crystal; symmetry; experimental value; functional; cell volume per atom [A^3/atom]
MgAgAl; Imma; -; r2SCAN; 18.1
rubidium aluminate (RbAlO2); Fd-3m; volume 15.47 Å³/atom (diffraction); r2SCAN; 16.1
Co2LiSe4; P-3m1; -; PBE; 17.3
CaAlSi3; P3m1; -; r2SCAN; 20.5
AcMg2; P6_3/mmc; -; r2SCAN; 30.6
AsPdSe; P2_13; volume 18.87 Å³/atom (diffraction); r2SCAN+rVV10; 19.1
As2Ga2Na2O7; P-3; -; r2SCAN+rVV10; 14.8
monoclinic strontium metaniobate; -; volume 13.18 Å³/atom (diffraction); r2SCAN; 13.3
γ-tin difluoride; P4_12_12; SnF2 (P212121): volume 18.11 Å³/atom (diffraction); r2SCAN; 18.3
sodium magnesium orthophosphate (NaMgPO4); P2_1/c; NaMgPO4 (P212121): volume 10.93 Å³/atom (293 K, diffraction); r2SCAN; 13.8
B2ReTi2; P4/mbm; volume 11.09 Å³/atom (diffraction); r2SCAN; 11.1
Cl3CuSn; R3c; -; r2SCAN+rVV10; 24.6
Sc3SnB; Pm-3m; volume 19.10 Å³/atom (diffraction); PBEsol; 19.5
ordered K0.25Li0.75NbO3; R3; -; r2SCAN+rVV10; 11.0
NaTi2N3; Cmcm; -; r2SCAN; 12.2
As2K2O6Ti; R-3m; -; r2SCAN; 14.7